Calculated properties

HSE06 predicts that RbLiHgSe2 [I-4m2] has a calculated band gap Eg of 1.60 eV.
PBEsol gives HgSn3Te3Se [Amm2] (on the lattice of PbSn3Te3Se) a calculated band gap Eg of 0.00 eV.
HISS+SOC predicts that rhombohedral CaMgBiBr [R-3m, #166] (constrained to the CaMgBiI lattice) has a calculated band gap Eg of 1.58 eV.
HSE06 gives trigonal ScGa2AlN4 [P3m1, #156] (biaxial ε∥ = -3%, (0001) plane) a calculated band gap Eg of 3.68 eV.
BEEF-vdW gives hexagonal Rb2Ga2SiGe [P-6m2, #187] (biaxial ε∥ = +1%, (0001) plane) a calculated band gap Eg of 0.00 eV.
Measurements on ZnTe (P63mc) find a band gap of 2.3 eV (nanostructure, micro-photoluminescence of single nanowires at room temperature). MVS gives wurtzite ZnTe [P63mc] (at 1 GPa) a calculated band gap Eg of 2.86 eV.
In experiments on ScVO4 (I41/amd), the optical gap is 3.49 eV (77 K, lowest band of the luminescence excitation spectrum). GW (G₀W₀@PBE) predicts that zircon-type ScVO4 [I41/amd] has a calculated band gap Eg of 4.57 eV.
PBEsol predicts that tetragonal MgCuCd2Se4 [I-42m, #121] has a calculated band gap Eg of 0.00 eV.
B1WC predicts that CdHgSe2 [R3m] has a calculated band gap Eg of 0.33 eV.
HISS predicts that monoclinic AlIn2Ga2As5 [Cm, #8] has a calculated band gap Eg of 1.54 eV.
In experiments on unstrained BeGeN2 (Pmc21), the band gap is 4.9 eV (powder, diffuse reflectance). LDA predicts that BeGeN2 [I-42d] (+1.6% biaxial strain in the (100) plane, other dimensions held) has a calculated band gap Eg of 2.98 eV.
PBEsol gives cubic Zn4OTe3 [P-43m, #215] a calculated band gap Eg of 0.00 eV.